Computed values

MnP-type PdSi(012) slab [Pnma] by r2SCAN -> WF 4.64 eV
Sc<sub>4</sub>SbTe<sub>4</sub> [C2/m] by the Boltzmann equation for a metal (on r2SCAN's electron-phonon coupling, with PBEsol's spin-orbit correction) -> r2SCAN electron mean free path at room temperature, including any spin-orbit correction 9.7 nm, phonon-limited electrical resistivity at room temperature (r2SCAN, including any spin-orbit correction) 35.55 uOhm cm, r2SCAN resistivity of a square wire of width 8 nm at room temperature, including any spin-orbit correction 62.8 uOhm cm, Drude scattering time τ at room temperature 19.2 fs, ratio of worst-direction to best-direction resistivity in r2SCAN, after any SOC correction 1.56, phonon-limited resistivity at room temperature along the most conductive direction (r2SCAN, with any spin-orbit correction) 30.27 uOhm cm
TlTeS(1-20) slab [P1] by r2SCAN+rVV10 -> surface energy per unit area 0.33 J m-2
Sc<sub>2</sub>MgGa<sub>2</sub> [P4/mbm] by r2SCAN -> formation energy -0.57 eV atom⁻¹
CoNiSi<sub>4</sub> [R-3m] by r2SCAN -> compression modulus 188 GPa
La<sub>3</sub>SbN<sub>2</sub> [Pmmn] by r2SCAN+rVV10 -> magnetic moment 0.00 μB/atom
Cr23C6 [Fm-3m] by r2SCAN (remark: the magnetic order is undecided) -> maximum local magnetic moment 2.40 Bohr magnetons, magnetization 0.06 T, absolute spin polarisation at the Fermi level 7 %
barite-type RbBF<sub>4</sub> by HSE06 -> static relative permittivity 5.9
ordered CuGa<sub>0.5</sub>Al<sub>0.5</sub>TeS(001) slab [C2] by r2SCAN -> surface energy per unit area 0.37 J m-2
Mn<sub>3</sub>FeSi<sub>4</sub> [R3] by r2SCAN -> compression modulus 190 GPa
CuNiMnO<sub>4</sub> [Imma] by Boltzmann equation in the hybrid HSE06 (remark: without scattering by spins, k-mesh untested) -> anisotropy factor κ<sub>lat</sub>(max)/κ<sub>lat</sub>(min) at room temperature from the BTE with the HSE06 hybrid functional 2.31, smallest eigenvalue of κ<sub>lat</sub> (HSE06, phonon BTE, T = 300 K) 3.78 W/mK, orientation-averaged phonon thermal conductivity at room temperature calculated with the HSE06 hybrid functional 5.9 W/mK
α-Zn<sub>3</sub>V<sub>2</sub>O<sub>8</sub> by r2SCAN+rVV10 -> atomic volume 11.0 Å^3/atom
BaAu<sub>2</sub>S<sub>2</sub> [I4<sub>1</sub>/amd] by AMSET without the carriers' screening of phonons (r2SCAN's bands fitted to HSE06's, with spin-orbit coupling) -> relative contribution of polar optical phonons to electron scattering in the pure crystal at 600 K 99 %, AMSET n-type PF_best/PF_worst at 600 K and the optimal doping for the best axis 1.5, (S²σ)_max along the best-performing axis (n-type, T = 600 K, AMSET) 8.9 μW/(cm K²), electrical conductivity at an electron concentration of 10¹⁹ cm⁻³ and 600 K (AMSET) 17 S/cm, electron mobility at n = 10¹⁹ cm⁻³ and 600 K (AMSET) 11 cm2/V·s
Ba<sub>5</sub>Sb<sub>3</sub>O [I4/mcm] by r2SCAN -> density ρ 5.23 g/cm³, energy relative to competing phases 14 meV/atom, cohesive energy 3.95 eV atom⁻¹
Ta<sub>2</sub>NiB<sub>2</sub> [Immm] by r2SCAN (remark: with spin-orbit coupling) -> energy relative to competing phases 32 meV/atom
thiospinel CuTi2S4 [Fd-3m] by r2SCAN -> atomic volume 17.8 Å^3/atom [measured: volume 17.89 Å³/atom (293 K, diffraction)]
Ag<sub>2</sub>HgGeSe<sub>4</sub> [I-42m], temperature: 300 by Boltzmann equation in the hybrid HSE06 -> phonon ⟨Γ/ω⟩ at room temperature (HSE06, BTE) 8.30 %
Bi2In4Se9 [P-3c1], temperature: 300, bands: hse06, carriers: electrons, doping: 19 by phonons at Γ and the response to a field (r2SCAN) -> ε<sub>s</sub> (AMSET input) 31.2, effective polar phonon frequency in energy units 22 meV
spinel ZnCo<sub>2</sub>S<sub>4</sub> by r2SCAN+rVV10 -> magnetic moment 0.00 μB/atom
chalcopyrite ZnSiAs<sub>2</sub> [I-42d], carriers: electrons, per-atom: 0.1 by PBEsol -> superconducting transition temperature at a doping of 0.1 electrons per atom 6.3 K, anisotropic T<sub>c</sub> at a doping of 0.1 electrons per atom 6.4 K, electron-phonon coupling constant λ at a doping of 0.1 electrons per atom 0.94, logarithmic moment ω<sub>log</sub> of the Eliashberg function at a doping level of 0.1 e⁻/atom 8.9 meV
CdSnSe [Cmme] by r2SCAN+rVV10, for the best-conducting or the mean polarisation (remark: above a zero of ε1 at 0.68 eV that is too damped to count) -> lowest plasmon energy for the most conductive or the average polarisation 13.76 eV
Sc4SiSe3 [I4/mmm] by r2SCAN -> compression modulus 85 GPa
Ni<sub>3</sub>Sn<sub>2</sub> [Pnma] by anisotropic Eliashberg theory in r2SCAN -> T<sub>c</sub> (anisotropic Eliashberg, r2SCAN) 0.0 K
Ti4Ni2O [Fd-3m], (100) surface by r2SCAN -> surface energy per unit area 2.43 J m-2
Y3Se3S [I4132], compare: mixture by RPBE against the same mixture relaxed again -> RPBE energy relative to the mixture of competing phases 32 meV/atom
orthorhombic Ca<sub>2</sub>Si by HSE06+D3 -> formation energy -0.57 eV atom⁻¹ [measured: formation enthalpy -168 kJ/mol, or -0.5804 eV/atom (powder, 298 K, Knudsen effusion mass spectrometry and microbalance)]
Hf<sub>4</sub>TiN<sub>4</sub>(310) slab [I4/m] by PBEsol -> WF 2.80 eV
Hf<sub>6</sub>In<sub>2</sub>N [P-3m1] by r2SCAN -> density ρ 12.43 g/cm³, energy relative to competing phases 37 meV/atom, cohesive energy 5.89 eV atom⁻¹, total DOS at the Fermi energy 0.62 per eV per atom
MgZn3Se4 [I-42m] by AMSET without the carriers' screening of phonons (r2SCAN's bands fitted to HSE06's, with spin-orbit coupling) -> relative contribution of polar optical phonons to electron scattering in the pure crystal at 900 K 95 %, AMSET n-type PF_best/PF_worst at 900 K and the optimal doping for the best axis 1.0, (S²σ)_max along the best-performing axis (n-type, T = 900 K, AMSET) 4.7 μW/(cm K²), electrical conductivity at an electron concentration of 10¹⁹ cm⁻³ and 900 K (AMSET) 92 S/cm, electron mobility at n = 10¹⁹ cm⁻³ and 900 K (AMSET) 57 cm2/V·s
W2Si [I4/mcm] by r2SCAN -> transport spin polarisation P<sub>t</sub> (negative for minority spin) 0.00 %, minimum plasma energy ħω_p over all directions 4.86 eV, maximum plasma frequency over all directions 6.62 eV, ρ × λ 9.6 10⁻¹⁶ Ω m², best-axis resistivity scaling figure of merit ρ<sub>0</sub> × λ 6.7 10⁻¹⁶ Ω m², worst-axis ρλ product 12.3 10⁻¹⁶ Ω m²
Na2Mn3O7 [P-1] by r2SCAN+U -> atomic volume 11.4 Å^3/atom [measured: volume 11.43 Å³/atom (diffraction)]
Lu6UO12 [R-3], temperature: 300, grain: 20, mass of: U, mass: 183.8 by Boltzmann equation in r2SCAN, with U's mass set to 183.8 -> average lattice thermal conductivity at room temperature for a grain size of 20 nm (BTE, r2SCAN, atomic mass of one element modified) 2.04 W/mK